With DFT-PBEsol, we obtain for the (010) facet of PbCuF4 (C2/m, #12) (11.5-Å-thick slab) a mean distance to the nearest neighbour of 1.992 Å, a distance between the film's outermost nuclei of 10.54 Å and a shortest distance between two atoms of 1.856 Å. With DFT-HSE06, we obtain for germanium-site arsenic (As_Ge) in Ge2N2O (Cm, #8) (sublattice concentration 1/12) a substitution energy of 3.21 eV. With DFT-r2SCAN, we obtain for Ti5ReMo2 (Pmm2, #25) a formation energy of -0.12 eV per atom. Calculations on cubic perovskite BaMoO3 with PBEsol+SOC yield a density of states within about 0.4 eV of the Fermi level of 0.390 states/eV per atom. Calculations on the (100) facet of BaIrGe (P4/nmm, #129) (4.2-Å-thick slab) with DFT-PBEsol (remark: doubtful) yield a work function of 2.77 eV. Calculations on TiCoAl (P63/mmc) with EAM (force field) (remark: doubtful: it relaxed to a cell whose proportions differ from the given one's by over 8%) yield a lowest optical phonon at the zone centre (negative if imaginary) of -47.85 cm⁻¹. Calculations on VFeMo6B8 (Cm, #8) with BEEF-vdW yield a net magnetic moment of 0.13 μB per atom. Calculations on molybdenum-site lead (Pb_Mo) (next to 2 Cu, 8 Mo and 4 Ru) in Mo2RuCu (P4mm, #99) (sublattice concentration 1/16) with rev-vdW-DF2 yield a density of states within about 0.4 eV of the Fermi level of 0.952 states/eV per atom. Calculations on MgZn2O3 (C2221, #20) with DFT-HSE06 yield a calculated widest gap near the Fermi level of 3.268 eV and a calculated gap between filled and empty levels of 3.268 eV. Measurements on MgZn2O3 (alloy, P63mc) find a band gap of 3.99 eV (film, optical transmission). Calculations on beryllium-site silicon (Si_Be) in wurtzite BeO (sublattice concentration 1/24) with mBEEF yield a substitution energy of 7.70 eV. Calculations on tellurium-site sulfur (S_Te) in Sc4As3Te (Cmmm, #65) (sublattice concentration 1/4) with DFT-r2SCAN yield a density of states within about 0.4 eV of the Fermi level of 0.280 states/eV per atom. With DFT-HSE06, we obtain for CoNiAs (P-62m, #189) a calculated band gap of 0.00 eV.